Calculated properties

When Tb2Co3Ge5 in Ibam is calculated with r2SCAN (remark: 4f moments left out), the net magnetic moment μ is 0.09 Bohr magnetons per atom. We ran r2SCAN on ZnBeSi₂N₄ in I4̄, tetragonal and found that its r2SCAN-BTE κl ∥ a at 300 K is 48.91 W/m·K, its lattice thermal conductivity along the b axis at 300 K (BTE, r2SCAN) is 48.91 W/m·K, its c-axis lattice thermal conductivity at 300 K from the Boltzmann transport equation with r2SCAN is 61.39 W/m·K, its MFP below which phonons contribute 50% of κ_lat at 300 K (r²SCAN, BTE) is 235.7 nm, its isotope-pure κph at T = 300 K, averaged over directions (BTE, r2SCAN) is 58.35 W/m·K and its r2SCAN BTE 4ph share of heat-carrying phonon scattering at T = 300 K is 2.1 %. When LaPdTl in P6̄2m, hexagonal is calculated with r2SCAN, the formation energy is -0.75 eV per atom. We ran HSE06 on Mg₆TeS₅ in C2/m, monoclinic and found that its κ_lat (a axis, 300 K, HSE06 BTE) is 2.17 W/m·K, its κ_lat along the b axis at 300 K from the phonon Boltzmann equation in HSE06 is 1.71 W/m·K, its phonon thermal conductivity along c at 300 K from Boltzmann transport calculations with the HSE06 hybrid functional is 2.24 W/m·K, its Λ50 at 300 K (phonon BTE, HSE06) is 19.4 nm, its κL,avg (300 K, isotopically pure, BTE, HSE06) is 2.05 W/m·K and its HSE06-BTE ratio of four-phonon to total scattering for heat-conducting modes at T = 300 K is 12.4 %. We ran r2SCAN+rVV10 on a (101̄0)-oriented Sc₂BiSe surface in P6̄m2, hexagonal and found that its surface energy σ is 0.93 J m⁻². We ran r2SCAN on LiAg₃O₄ in Cmmm, orthorhombic and found that its net magnetic moment μ is 0.00 Bohr magnetons per atom. We ran r2SCAN on Rb2TaF7 in Pmmn and found that its volume per atom is 18.2 A^3/atom. We ran the bands' velocities (r2SCAN, with PBEsol's spin-orbit correction) on GeSbTe3 in R3m and found that its r²SCAN intraband plasma frequency with spin-orbit coupling correction, if any is 3.49 eV. We ran r2SCAN on Ag2HgSiS4 in I-42m and found that its formation energy is -0.41 eV per atom. When B2 LuMg is calculated with r2SCAN, the modulus of rigidity is 31 GPa and the Young modulus is 76 GPa. When La₂Th₃ in R3̄m, rhombohedral is calculated with r2SCAN+rVV10, the modulus of rigidity is 16 GPa and the Young modulus is 42 GPa. When LiTbO2 in Pnma is calculated with r2SCAN, the density ρ is 6.53 g/cm3 and the energy relative to the most stable decomposition products is -5 meV per atom. When Cu₂GeTe₂Se in Imm2, orthorhombic is calculated with r2SCAN, the volume per atom is 25.0 A^3/atom. We ran r2SCAN on the (10-1) surface of Sm2Si2O7 in P21/c and found that its surface energy σ is 0.78 J m⁻². We ran r2SCAN+rVV10 on NaPt₂Se₃ in P6₃mc, hexagonal and found that its r2SCAN-BTE κl ∥ a at 300 K is 4.43 W/m·K, its lattice thermal conductivity along the b axis at 300 K (BTE, r2SCAN) is 4.43 W/m·K, its c-axis lattice thermal conductivity at 300 K from the Boltzmann transport equation with r2SCAN is 0.68 W/m·K, its MFP below which phonons contribute 50% of κ_lat at 300 K (r²SCAN, BTE) is 48.5 nm, its isotope-pure κph at T = 300 K, averaged over directions (BTE, r2SCAN) is 3.26 W/m·K and its r2SCAN BTE 4ph share of heat-carrying phonon scattering at T = 300 K is 6.9 %. We ran HSE06+D3 on Li3BS3 in Pnma and found that its calculated energy band gap is 4.03 eV. When the (011) surface of In(SeO₃)(OH) in P1̄, triclinic is calculated with r2SCAN, the surface energy σ is 0.39 J m⁻². When LaAu in Pnma, orthorhombic is calculated with r2SCAN, with independent particles, the extinction coefficient κ of the film at a wavelength of 193 nm is 1.82 and the film RI at 193 nm is 1.61. When D022 niobium trialuminide is calculated with Meep, on r2SCAN, the contrast for dense lines and spaces on the mask is 90.6 % and the mask-induced best-focus difference between two pitches is 10.5 nm. We ran r2SCAN on ErNiAl₄ in Cmcm, orthorhombic and found that its bandwidth of hyperbolic dispersion is 0.00 eV, its C* (CIE L*C*h) is 1, its L* is 80, its redness (a*) is -1, its b* value is -1 and its minimum plasma energy over polarizations is 2.86 eV. We ran Boltzmann equation in r2SCAN+U on vanadium dioxide(M1) in P2₁/c, monoclinic (remark: without scattering by spins) and found that its ratio of the largest to the smallest principal lattice thermal conductivity at 300 K in r2SCAN with a Hubbard U correction is 1.3, its smallest principal value of the r2SCAN+U lattice thermal conductivity tensor at 300 K is 4.73 W/m·K and its Tr(κph)/3 at 300 K from the phonon Boltzmann equation at the r2SCAN+U level is 5.35 W/m·K. Experimentally, it has a thermal conductivity of 3.5 W/(m K) (polycrystal, 99% dense, 295 K, laser flash). When the (101) surface of ZrIn in P4/mmm is calculated with r2SCAN, the surface energy σ is 1.34 J m⁻². We ran a learned potential, harmonic, on a structure that the potential relaxed and DFT didn't on Ga₅As₃Te₃ in Pmm2, orthorhombic and found that its frequency of the softest zone-centre optic mode with a machine-learning interatomic potential (negative when imaginary) is 33 cm^-1, its ML-potential frequency of the top Gamma-point phonon excluding the LO shift is 274 cm^-1, its minimum phonon frequency over cell-doubling q-points with a machine-learned interatomic potential (negative values denote imaginary frequencies) is 21 cm^-1, its largest imaginary phonon frequency from a machine-learning potential (given as negative, 0 if none) is 0 cm^-1, its MLIP maximum phonon frequency is 284 cm^-1 and its average vibrational frequency calculated with a machine-learned force field is 159 cm^-1. When TiNb2C3 in P-3m1 is calculated with r2SCAN+rVV10, the formation energy is -0.80 eV per atom. We ran r2SCAN on CdAsP in Pna21 and found that its volume per atom is 25.2 A^3/atom. When Mg₂Cd₃TeS₄ in I4̄m2, tetragonal is calculated with r2SCAN's bands fitted to HSE06's (with spin-orbit coupling), the input bandgap (HSE06+SOC) is 1.63 eV. When ditungsten nitride in P6₃/mmc, hexagonal is calculated with rev-vdW-DF2, the density ρ is 17.38 g/cm3, the energy relative to the most stable decomposition products is 41 meV per atom and the electronic DOS g(EF) is 0.62 per eV per atom. Measurements on W2N (Fm-3m) find a density of 17.893 g/cm³ (X-ray density). When SrMg₅Sn₂ in Immm, orthorhombic is calculated with r2SCAN, the calculated energy band gap is 0.00 eV. We ran r2SCAN on AgCdAlTe₃ in Cm, monoclinic (remark: without LO-TO splitting) and found that its top zone-centre optical mode is 327 cm^-1. We ran r2SCAN+rVV10 on orthorhombic CaHfO3 in Pnma and found that its K0 is 174 GPa. We ran r2SCAN on Ag2ZnSiS4 in Pc and found that its density ρ is 4.36 g/cm3, its energy relative to the most stable decomposition products is -15 meV per atom and its E_coh per atom is 3.58 eV per atom. In the lab, Ag2ZnSiS4 (Pc) shows a density of 4.366 g/cm³ (monoclinic, calculated from X-ray cell). When ZnHPO4·H2O in P1 is calculated with r2SCAN+rVV10, the volume per atom is 9.0 A^3/atom.